rock-salt indium(III) nitride, -0.75% uniaxial strain parallel to [001] by MACE-MPA-0 (machine-learned potential) -> elastic strain energy 0.476 meV/atom, uniaxial stress (tension positive) -1.581 GPa
TiRuSi2 [P4/mmm] by DFT-PBE -> N(E) within ~0.2 eV of E_F 0.605 states/eV per atom, average band velocity magnitude at E_F 4.395 10⁵ m/s
La2AlRuO6 [P4/mmm, tetragonal] by DFT (LDA) -> formation enthalpy -3.08 eV per atom
BaVSe3 [P63/mmc], spins alternating (0001) planes by optB88-vdW (remark: doubtful: it includes the strain energy of another functional's geometry) -> ΔE with respect to the FM-initialized state 46.88 meV per V atom
alabandite (manganese monosulfide) by WC (remark: not the ground state) -> N(E) within ~0.2 eV of E_F 0.541 states/eV per atom, average band velocity magnitude at E_F 5.518 10⁵ m/s, DOS spin polarization near E_F -8.92 %, largest single-site spin moment (m_max) 4.080 μB [experiment: ordered moment 5 μB (α, for Mn, low temperature, neutron diffraction)]
NbTiN2 [P4/mmm, tetragonal] by MACE-MPA-0 (machine-learned potential) -> isotropic shear modulus μ (Hill approximation) 111.1 GPa, Young's modulus (Voigt–Reuss–Hill average) 294.4 GPa, single-crystal elastic constant C11 425.4 GPa, single-crystal elastic constant C12 291.9 GPa, single-crystal elastic constant C13 125.8 GPa, single-crystal elastic constant C33 578.6 GPa
titania [P4_2/nmc, tetragonal] by DFT-PBEsol -> theoretical band gap 2.48 eV [experiment: TiO2 (phase not stated): band gap 3.0 eV (bulk)]
Ga4PbSi [R3m, rhombohedral] by TPSS -> theoretical band gap 0.00 eV
Cd7S5Se2 [R3m] by Stillinger-Weber (force field) -> isotropic shear modulus μ (Hill approximation) 38.18 GPa, Young's modulus (Voigt–Reuss–Hill average) 94.16 GPa, single-crystal elastic constant C11 112.5 GPa, single-crystal elastic constant C12 33.81 GPa, single-crystal elastic constant C13 30.12 GPa, single-crystal elastic constant C33 116.3 GPa
AlB2-type niobium diboride, +0.5% uniaxial strain parallel to [1-100] by DFT-PBEsol -> theoretical band gap 0.00 eV [experiment: unstrained NbB2 (P6/mmm): band gap 0 eV (a metal, no gap)]
CsCuVO4 [P31c, trigonal] by PBE+U -> cell parameter a 5.676 Å, unit cell dimension c 9.667 Å
Fe7Co [Immm, orthorhombic] by DFT-PBEsol -> formation enthalpy 0.00 eV per atom
ScGa2AlO6 [Cm, monoclinic] by MACE-MPA-0 (machine-learned potential) -> bulk modulus K 136 GPa
SrCaTa2O6 [I-42m] by DFT-PBE -> V/N 13.1 Å³/atom
Ti2SiN4 [I-42d, tetragonal] by DFT-PBE -> hole effective mass m_h* harmonically averaged over directions 1.252 m₀
RuNi2Si6 [I4/mmm, tetragonal] by DFT-PBE -> calculated density 5.111 g/cm³, mean nearest-neighbour (NN) spacing 2.372 Å, cell parameter a 3.892 Å, unit cell dimension c 16.60 Å, mean Ru-site bond distance (CN = 8) 2.437 Å
Ta5MoC3N3 [P3m1, trigonal] by revPBE -> theoretical band gap 0.00 eV
Y2ScBiO6 [R3, rhombohedral] by DFT-PBE -> formation enthalpy -2.87 eV per atom
Cd3SeTe2 [C222], -1.5% biaxial strain in the (100) plane by bond-order (force field) (remark: doubtful: it relaxed to a cell whose proportions differ from the given one's by over 8%) -> V/N 27.9 Å³/atom
PdPtSbBi [P3m1, trigonal] by DFT-PBEsol -> cell parameter a 4.216 Å, unit cell dimension c 5.556 Å, calculated density 12.27 g/cm³, mean nearest-neighbour (NN) spacing 2.752 Å
BaSrF2Cl2 [Imma], -0.75% uniaxial strain along [001] by DFT-r2SCAN -> distance from chlorine to the furthest atom in its first coordination sphere 3.671 Å, average Poisson strain 0.267 %
CDP [P2_1/m, monoclinic], uniaxial strain ∥ [001]: -4.5%, transverse dimensions constant by DFT-HSE06 -> theoretical minimum direct energy gap 7.438 eV
Ta2VN3 [Immm, orthorhombic] by revPBE -> N(E) within ~0.2 eV of E_F 0.503 states/eV per atom, DOS spin polarization near E_F 24.96 %, largest single-site spin moment (m_max) 1.403 μB
Pb3Sn2ZnS6 [P4mm, tetragonal], under 0.5 GPa by DFT-r2SCAN -> cell parameter a 4.125 Å, unit cell dimension c 17.41 Å, calculated density 6.261 g/cm³, mean nearest-neighbour (NN) spacing 2.638 Å